DFT results

1. Pt$_{4}$Si$_{3}$Ge (Pm): hybrid DFT (HSE06) enthalpy of formation -0.75 eV/atom
2. SrPt$_{3}$Sn$_{2}$ (P6/mmm): HSEsol+SOC lowest zone-center optical phonon frequency (negative if imaginary) -37.74 cm-1
3. B2 VRu (Pm-3m), +2% biaxial strain in the (110) plane: MS1 cell volume per atom 13.6 Å^3/atom [expt.: unstrained VRu (Pm-3m): volume = 13.50 Å³/atom (diffraction)]
4. Nb$_{3}$V$_{2}$Cr (Cmmm), (001)-plane biaxial strain: +1.2%: DFT (r2SCAN) a-axis lattice constant 4.334 Å, length of lattice vector b 13.86 Å, lattice constant c 3.103 Å, density 7.708 g/cm^3, mean distance to the closest neighbouring atom 2.667 Å, d$_{min}$(Nb–first shell) 2.665 Å
5. Y$_{2}$ZnIn$_{3}$ (Cm): DFT (r2SCAN) cell volume per atom 23.9 Å^3/atom
6. RhZn$_{2}$In (I-4m2): PBEsol+DMFT highest long-lived on-site d-electron moment in the paramagnetic (PM) phase 0.031 μB, largest equal-time local magnetic moment of any d shell 1.071 μB, effective mass enhancement 1.061
7. Na2TlPSe4 (I-42m), at 4 GPa: DFT (PBEsol) lowest zone-center optical phonon frequency (negative if imaginary) -43.57 cm-1, mean electronic dielectric constant ε$_{∞}$ 7.584, zero-frequency electronic refractive index (directional average) 2.754, refractive index difference n$_{e}$ − n$_{o}$ 0.253
8. CsKS (R-3m): SCAN (remark: doubtful: it includes the strain energy of another functional's geometry) enthalpy of formation -1.24 eV/atom
9. boron monoselenide (P-3m1): PET-MAD-S 1.6+D3(BJ) (machine-learned potential) average lattice thermal conductivity at 300 K 71.05 W/mK, in-plane (⊥ c) lattice thermal conductivity at 300 K 103.9 W/mK, lattice thermal conductivity κ$_{L}$ along c at 300 K 5.380 W/mK, direction-averaged lattice contribution to the thermal conductivity at 300 K with every element isotopically pure 140.2 W/mK
10. Ga$_{3}$P$_{2}$As (I-4m2), (001) biaxial strain, ε$_{∥}$ = -3%, ε$_{⊥}$ = 0: hybrid DFT (HSE06) theoretical smallest valence-to-conduction band gap at the same k-point 2.335 eV, strain energy E$_{s}$ 25.00 meV/atom, average in-plane stress (tensile positive) -6.505 GPa
11. B2CS (I-42d): MACE-MPA-0 (machine-learned potential) enthalpy of formation -0.11 eV/atom
12. CsKLi$_{4}$AsP (Pmm2), cell parameters taken from CsRbLi$_{4}$AsP: DD-RSH-CAM theoretical band-gap energy 1.66 eV